DFT results

Q: What does HISS+SOC give for SrAgTaS₄ (#11)?
A: The calculated direct band gap is 3.602 eV.

Task: estimate the HSE03 result for MgCd₂Zn₂Se₅(112̄0) (#160) (film thickness 6.2 Å).
Answer: calculated direct band gap 2.521 eV

Q: What does hybrid DFT (HSE06) give for the (11-20) surface of Mg2Cd2Se3Te (R3m) (6.5 Å film)?
A: The calculated direct band gap is 2.660 eV.

Q: What does HISS give for BiAsSe3 (R3m)?
A: The calculated direct band gap is 0.892 eV.

Q: What does DFT (r2SCAN) give for the (11-20) surface of Al4P2AsSb (P3m1) (6.0 Å film)?
A: The calculated direct band gap is 1.031 eV.

Task: estimate the DFT (r2SCAN) result for the (010) surface of SrScCuTe3 (P21/m) (8.4 Å film).
Answer: calculated direct band gap 1.534 eV

Q: What does hybrid DFT (HSE06) give for Al₄PAs₃(112̄0) (#156) (film thickness 9.9 Å)?
A: The calculated direct band gap is 2.493 eV.

Task: estimate the hybrid DFT (HSE06) result for Ca2CdO3 (Immm).
Answer: calculated direct band gap 4.111 eV

In the lab, bulk BaMgF4 (Cmc21) shows an optical gap of 9.5 eV (absorption onset from transmission and excitation spectra).
Task: estimate the r2SCAN-L result for the (010) surface of BaMgF4 (Cmcm) (7.2 Å film).
Answer: calculated direct band gap 7.001 eV

Task: estimate the HSE12 result for Ba₂GaSnAs(010) (#11) (film thickness 4.6 Å).
Answer: calculated direct band gap 1.633 eV

Q: What does HSE12 give for Ag₂HgGeSe₃Te (#8)?
A: The calculated direct band gap is 0.647 eV.

Q: What does HSEsol give for KClF₂(112̄0) (#166) (film thickness 13.0 Å)?
A: The calculated direct band gap is 5.187 eV.

Task: estimate the r2SCAN+D4 result for InAl₃P₄(010) (#8) (film thickness 5.9 Å).
Answer: calculated direct band gap 1.623 eV

Q: What does HSE06+D3 give for a 2D sheet of HfPt₂S₆ (#148) (layer count 1)?
A: The calculated direct band gap is 2.517 eV and the mh* (harmonic average over directions) is 0.833 mₑ.

Task: estimate the HSEsol result for a thin (010)-oriented layer of Hg₃ZnS₄ (roughly 8 angstroms thick, using the ordered phase's crystallographic axes, outermost sulfur atoms replaced by tellurium).
Answer: calculated direct band gap 1.625 eV

Task: estimate the HSE06@PBE result for a 2D sheet of BiSb₃Se₄Te₂ (#8) (layer count 1).
Answer: calculated direct band gap 1.486 eV

Task: estimate the HISS result for K₂SiH₆(112̄0) (#164) (film thickness 10.6 Å).
Answer: calculated direct band gap 2.923 eV

Experimentally, MoTe2 (P63/mmc) has a smallest direct gap of 1.03 eV (room-temperature photoluminescence).
Task: estimate the EV93 result for MoTe₂ (#187).
Answer: calculated direct band gap 1.087 eV

Q: What does HSEsol give for a 2D sheet of HfTi₂Se₆ (#162) (layer count 2)?
A: The calculated direct band gap is 0.920 eV.

Task: estimate the hybrid DFT (HSE06) result for AcOH(101̄0) (#166) (film thickness 4.8 Å).
Answer: calculated direct band gap 2.395 eV

Task: estimate the BLYP result for GeSi5 (P2/c).
Answer: calculated direct band gap 0.733 eV

Q: What does DFT (PBEsol) give for the (010) surface of Tl5Cl3Br2 (C2/m) (8.8 Å film)?
A: The calculated direct band gap is 2.674 eV.

Task: estimate the HSE06@PBE result for a 2D sheet of 2H-MoSSe (#186) (layer count 3).
Answer: calculated direct band gap 0.799 eV

Task: estimate the r2SCAN+rVV10 result for Hf₃Zr₂S₉Te (#8).
Answer: calculated direct band gap 0.406 eV